First-principles data

## CdP2 in Pna21
r²SCAN+rVV10 results
volume: 23.1 Å³ per atom
expt.: volume 23.07 Å³/atom (diffraction)

## Ba6Zn2Ga in Fmmm, no. 69
r²SCAN+rVV10 results
magnetic moment: 0.00 μB per atom